Simulation summary

- PtSrP2 (space group Cmcm, No. 63): r2SCAN V/N 21.2 Å³ per atom
- LuIn5P6S24 (space group P-4), no spin: r2SCAN+rVV10 V/N 24.2 Å³ per atom
- Y2ZrO2I4 (space group P3m1): optB86b-vdW V/N 25.9 Å³ per atom
- SnHgK2Te4 (space group I-42m, No. 121): r2SCAN+rVV10 V/N 33.8 Å³ per atom
- BaH2SI2 (space group Pnma, No. 62): r2SCAN V/N 29.2 Å³ per atom
- PdS2 (space group Pbca): HSE06 V/N 22.1 Å³ per atom; vs observed: volume 18.99 Å³/atom (diffraction)
- Y2CaTe4 (space group Fd-3m, No. 227): r2SCAN+rVV10 V/N 38.0 Å³ per atom
- Pt2SbTe2 (space group R3m, No. 160): r2SCAN+rVV10 V/N 24.1 Å³ per atom
- YCsTe2 (space group P6_3/mmc, No. 194): r2SCAN+rVV10 V/N 38.8 Å³ per atom
- Cd2LaSbO6 (space group R3, No. 146): HSE06 V/N 13.7 Å³ per atom
- PtMg2 (space group Pnma, No. 62): r2SCAN V/N 17.4 Å³ per atom
- W2TaSbS6 (space group C2/m, No. 12), nonmagnetic calculation: optB86b-vdW V/N 19.8 Å³ per atom